First-principles data

Q: What does GGA-PBEsol give for an ultrathin sheet of titanium trisulfide (TiS3)?
A: The mean in-plane Young's modulus of the sheet is 92.17 N/m.

Q: What does GGA-PBEsol give for CdGa4MgO8 (space group F-43m) (biaxially strained by -1% in the (001) plane)?
A: The electron effective mass is 0.24 m_e.

Q: What does r2SCAN+rVV10 give for BaSr2Zr3O9 (space group P4/mmm)?
A: The electron effective mass is 0.51 m_e.

Task: estimate the PET-OMAD-S (machine-learned potential) result for Mg2Zn2STe3 (space group Pm) (+1.6% biaxial strain in the (001) plane, other dimensions held).
Answer: energy relative to the unstrained cell 4.197 meV/atom and mean in-plane stress, positive in tension 1.445 GPa

Q: What does PET-OMat-S (machine-learned potential) give for CsCl-type lithium auride (sheared by +1.2% between the [001] and [110] axes)?
A: The energy relative to the unstrained cell is 0.251 meV/atom and the shear stress is 0.444 GPa.

Q: What does GGA-PBEsol give for AlLa2O6Ru (space group I4/m) (biaxially strained by +0.5% in the (001) plane)?
A: The volume is 11.5 Å³/atom.

Q: What does GGA-PBEsol give for HfN3Zr2 (space group P-3m1) (biaxially strained by -3% in the (0001) plane)?
A: The density of states within about 0.2 eV of the Fermi level is 0.290 states/eV per atom, the energy relative to the unstrained cell is 33.59 meV/atom and the mean in-plane stress, positive in tension is -16.02 GPa.

Q: What does vdW-DF-C09 give for HfZr3O8 (space group Pmmm) (on the lattice of HfTi3O8) (remark: doubtful)?
A: The electron effective mass is 0.67 m_e.

In the lab, LiAlO2 (P41212) shows a volume of 10.43 Å³/atom (345 K, diffraction).
Q: What does rigid-ion Morse (force field) give for lithium aluminate (LiAlO2) (space group P3m1)?
A: The volume is 9.7 Å³/atom.

Task: estimate the PET-OMAD-S (machine-learned potential) result for calcite-type gallium borate (-1% [1-100] uniaxial strain).
Answer: energy relative to the unstrained cell 0.901 meV/atom and uniaxial stress, positive in tension -3.305 GPa

Task: estimate the PBE+D3(BJ) result for Bi2Pd (space group I4/mmm) (-3.6% [110] uniaxial strain) (remark: doubtful).
Answer: energy relative to the unstrained cell 5.349 meV/atom

Task: estimate the DFT-LDA result for Co2CuGaO4 (space group C2/m) (biaxially strained by +2.4% in the (100) plane).
Answer: density of states within about 0.2 eV of the Fermi level 0.298 states/eV per atom, energy relative to the unstrained cell 9.780 meV/atom and mean in-plane stress, positive in tension 6.794 GPa

Q: What does GGA-PBE give for BiGaIn2O6 (space group R3)?
A: The hole mass (harmonic mean over directions) is 1.998 m_e.

Q: What does GGA-PBEsol give for AsAuLi2S4 (space group P-42m) (remark: doubtful: the gap is so narrow that the bands may be inverted)?
A: The hole mass (harmonic mean over directions) is 0.659 m_e.

Task: estimate the PET-OMat-S (machine-learned potential) result for pyrochlore Gd2Mo2O7 (+1% [001] uniaxial strain).
Answer: volume 13.1 Å³/atom

Task: estimate the DFT-LDA result for MgSeTeZn (space group Pmm2).
Answer: lowest optical phonon at the zone centre (negative if imaginary) 52.50 cm⁻¹

Task: estimate the GGA-PBEsol result for an ultrathin sheet of Al8SSe5Te2.
Answer: ionization potential 5.64 eV

Q: What does SCAN give for rutile vanadium dioxide (space group P4_2/mnm) (+1% (001) biaxial strain, out-of-plane dimension fixed) (remark: doubtful)?
A: The density of states within about 0.2 eV of the Fermi level is 0.873 states/eV per atom.

Q: What does GGA-PBEsol give for AlAuCu2 (space group F-43m)?
A: The density of states within about 0.2 eV of the Fermi level is 0.262 states/eV per atom and the mean Fermi velocity is 12.24 10⁵ m/s.

Task: estimate the GGA-PBE result for NbO5Ta (space group P2_1/m).
Answer: theoretical smallest direct gap 2.137 eV

Experimentally, La2O2Te (I4/mmm) has a volume of 22.26 Å³/atom (diffraction).
Q: What does GGA-PBE give for lanthanum oxytelluride (La2O2Te) (space group I4/mmm)?
A: The volume is 22.6 Å³/atom.

Q: What does GGA-PBEsol give for zirconium titanate (ZrTiO4) (space group Cmmm) (biaxially strained by +1% in the (001) plane)?
A: The hole mass (harmonic mean over directions) is 2.204 m_e, the energy relative to the unstrained cell is 2.259 meV/atom and the mean in-plane stress, positive in tension is 3.457 GPa.

Experiment gives AlP (cubic, F-43m) a density of 2.4 g/cm³ (300 K).
Task: estimate the r²SCAN result for aluminum phosphide (AlP) (space group P-6m2).
Answer: density 2.905 g/cm³, mean distance to the nearest neighbour 2.550 Å, lattice constant a 3.559 Å, lattice constant c 3.020 Å and shortest distance from Al to another atom 2.550 Å

Task: estimate the HSE result for ZnHgSeTe (space group P3m1).
Answer: theoretical smallest direct gap 0.663 eV